First-principles data

Within DFT (PBEsol), MoVSi4 (C2/m) is found to have a calculated band gap Eg of 0.00 eV.

Within HSE06@PBE, Mg3As2 (Pn-3m) is found to have a calculated band gap Eg of 1.40 eV. Measurements on Mg3As2 (cubic, Ia-3) find a band gap of 2.6 eV.

Within HSE06@PBE, GeHf2O6 (C222) is found to have a calculated band gap Eg of 6.10 eV.

Within DFT (LDA), Sr2ZrTiO6 (Fm-3m) (on the lattice of Ba2ZrTiO6) is found to have a calculated band gap Eg of 2.22 eV.

Within DFT (LDA), Hf3Se4Te2 (P3m1) is found to have a calculated band gap Eg of 0.00 eV.

Ga2AlBN4 (P3m1) was studied in r2SCANh, where its calculated band gap Eg equals 3.72 eV.

Within DFT (PBE), AgCo (Pm-3m) is found to have a calculated band gap Eg of 0.00 eV.

MnI2 (C2/m) was studied in hybrid DFT (HSE06), where its calculated band gap Eg equals 3.35 eV. When MnI2 (P-3m1) is measured, the band gap is 4.4 eV (film, 1 layer, scanning tunnelling microscopy and spectroscopy).